Simulation summary

DFT-PBEsol gives ZnCd3SSe2Te (#1) a bulk modulus of 54 GPa.
PET-MAD-S 1.6 (machine-learned potential) gives RbCdIrI2Br2Cl2 (#1) a bulk modulus of 15 GPa.
DFT-PBEsol gives Sr2SnPbSi (#6) a bulk modulus of 37 GPa.
DFT-PBEsol predicts that V4AuC2P (P-6m2) has a bulk modulus of 223 GPa.
DFT-PBEsol predicts that SrPb2SnTe4 (#10) has a bulk modulus of 43 GPa.
PET-MAD-S 1.6 (machine-learned potential) predicts that GaAl2B2P5 (#160) has a bulk modulus of 104 GPa.
DFT-HSE06 gives HfV3Si2C6 (#156) a bulk modulus of 207 GPa.
DFT-r2SCAN gives CaAg2Zn2 (#139) a bulk modulus of 65 GPa.
SevenNet-0 (machine-learned potential) predicts that RbPtO6Cl (#149) has a bulk modulus of 62 GPa.
PET-OMAD-S (machine-learned potential) gives Li2HfZn2In (#139) a bulk modulus of 54 GPa.
SevenNet-0 (machine-learned potential) gives BaRuNiGe2 (#119) (remark: doubtful: it relaxed to a cell whose proportions differ from the given one's by over 8%) a bulk modulus of 58 GPa.
Measurements on CdIn2S4 (Fd-3m) find a bulk modulus of 78 GPa (powder, high-pressure X-ray diffraction). PET-OMAD-S (machine-learned potential) gives cadmium indium sulfide (CdIn2S4) (#82) a bulk modulus of 30 GPa.
SevenNet-l3i5 (machine-learned potential) predicts that FeRu3Pt8 (C2/m) (remark: not the ground state) has a bulk modulus of 253 GPa.
PET-OMAD-S (machine-learned potential) gives Ba2PCl (#166) a bulk modulus of 29 GPa.
DFT-PBEsol predicts that Ba6GeO8 (#225) has a bulk modulus of 83 GPa.
vdW-DF3-opt2 gives NaLa2CsTe4 (#10) a bulk modulus of 27 GPa.